| Formula | Symmetry | System | expt. | Method | Remark | Result |
|---|---|---|---|---|---|---|
| Ga3As2Sb | C2221, No. 20 | - | - | optB88-vdW | doubtful: it includes the strain energy of another functional's geometry | E_form -0.25 eV/atom |
| HfW5CN5 | P3m1, No. 156 | - | - | MACE-MPA-0 (machine-learned potential) | - | E_form -0.32 eV/atom |
| Ti4PdPt3Si4 | P-43m, No. 215 | - | - | LDA | - | electron band mass 0.49 m₀ |
| L11 PdPt | R-3m, No. 166 | - | - | r2SCAN | - | average volume per atom 15.1 Å³/atom |
| InSb | Pmmn, No. 59 | - | - | CHGNet 0.3.0 (machine-learned potential) | - | total energy per atom referenced to the zinc-blende (B3) structure 51.67 meV atom⁻¹ |
| WN | P63/mmc, No. 194 | - | WN (phase not stated): density = 15.94 g/cm³ | PBE | - | ρ 15.96 g/cc; mean nearest-neighbour (NN) spacing 2.180 Å; lattice parameter a 2.859 Å; unit cell dimension c 11.63 Å; W-site bond length averaged over the 6 nearest neighbours 2.200 Å |
| CaF2-type NiSi2 | - | - | volume = 13.17 Å³/atom (diffraction) | LDA | - | average volume per atom 12.8 Å³/atom |
| ordered In0.25Al0.75P | Pm, No. 6 | at 1.5 GPa | - | PBEsol | - | m_h* (harmonic average over directions) 0.374 m₀ |
| RbBiZr2O6 | P4/mmm | on the lattice of KBiZr2O6 | - | mBJ | - | calculated band gap E_g 3.21 eV |
| PtPbSTe | R3m, No. 160 | - | - | PBE | - | DOS near E_F (about ±0.2 eV) 0.401 states/eV per atom; ⟨v_F⟩ 6.918 10⁵ m/s |
| AgVAs2O7 | P-1, No. 2 | - | - | PBE+U | - | average volume per atom 13.4 Å³/atom |
| Rb2CdSeSO6 | R-3m | - | - | PBEsol | - | E_form -1.48 eV/atom |
| Al3P2As | Cm, No. 8 | - | - | MACE-MPA-0 (machine-learned potential) | - | polycrystalline shear modulus in the Voigt-Reuss-Hill approximation 39.38 GPa; Young's modulus E in the Hill approximation 103.0 GPa; Voigt-Reuss-Hill Poisson ratio ν_VRH 0.307; empirical-model Hv 5.947 GPa; polycrystalline longitudinal sound velocity 7.126 km s⁻¹; shear sound speed (polycrystalline) 3.760 km s⁻¹ |
| Ba2FeNbO6 | P4/mmm | -3% biaxial strain in the (001) plane | - | PBE | not the ground state | average volume per atom 13.4 Å³/atom |
| Sn3Si3N8 | P-6 | - | - | PBEsol | - | average volume per atom 13.1 Å³/atom |
| CaHgFe4O8 | R3m, No. 160 | - | - | PBE | - | DOS near E_F (about ±0.4 eV) 0.495 states/eV per atom; degree of spin polarisation around E_F -22.94 %; highest spin magnetic moment among all atomic sites 3.529 μ_B |
| Ta2NbC3 | C2/m, No. 12 | +0.8% uniaxial strain along [001] | - | PBE | - | DOS near E_F (about ±0.4 eV) 0.335 states/eV per atom; total energy per atom referenced to zero strain 0.947 meV atom⁻¹; axial stress under uniaxial loading (tensile positive) 3.909 GPa |
| K2S3 | Cmc21 | -3% biaxial strain in the (001) plane | unstrained K2S3 (Cmc21): volume = 27.08 Å³/atom (diffraction) | PET-OMAD-S (machine-learned potential) | - | average volume per atom 25.3 Å³/atom |
| SnSSe | Cc, No. 9 | -1.6% uniaxial strain along [010] | - | LDA | - | electron band mass 0.24 m₀ |
| Al6N5P | Cm, No. 8 | -2% biaxial strain in the (001) plane | - | HSE06@PBE | - | calculated minimum vertical band gap 1.411 eV |
| PbGeMoO6 | P312, No. 149 | - | - | GW (G0W0@PBE) | - | calculated band gap E_g 2.08 eV |
| ordered Sc0.5Ga0.5N | P3m1, No. 156 | +5.4% shear strain between [11-20] and [0001] | - | LDA | - | electron band mass 0.27 m₀ |
| ordered CoCl1.5Br1.5 | - | atomically thin sheet | - | LDA | - | calculated band gap E_g 0.88 eV |
| ordered Cd0.625Hg0.375S0.875Se0.125 | R3m, No. 160 | +4.5% uniaxial strain along [0001] | - | LDA | - | average volume per atom 25.1 Å³/atom |
| Au3Ga | Pm-3m, No. 221 | - | - | PBE | - | average volume per atom 17.7 Å³/atom |
| ordered Mg0.75Zn0.25O | P3m1, No. 156 | -1.5% biaxial strain in the (11-20) plane | - | PBEsol | - | electron band mass 0.30 m₀ |
| one-dimensional long-period superstructure PdCu3 | P4/mmm, No. 123 | - | - | PBE | - | DOS near E_F (about ±0.4 eV) 0.295 states/eV per atom |
| AlInO3 | R-3c, No. 167 | +2% biaxial strain in the (0001) plane | - | TPSS | - | calculated band gap E_g 1.74 eV |
| HP3-SiS2 | - | - | - | MACE-MPA-0+D3(BJ) (machine-learned potential) | - | lowest optical phonon frequency at Γ (imaginary shown as negative) 111.1 cm⁻¹ |
| Pb2RuNbO6 | P4/mmm | - | - | SCAN | - | net spin moment 0.00 μB per atom |
| TaNbRu5Pt | Pmm2, No. 25 | -1% biaxial strain in the (001) plane | - | PBE | - | DOS near E_F (about ±0.2 eV) 0.979 states/eV per atom; total energy per atom referenced to zero strain 4.255 meV atom⁻¹; mean in-plane stress (negative in compression) -4.346 GPa |
| InAl2N3 | P63mc, No. 186 | - | - | AM05 | - | calculated band gap E_g 1.33 eV |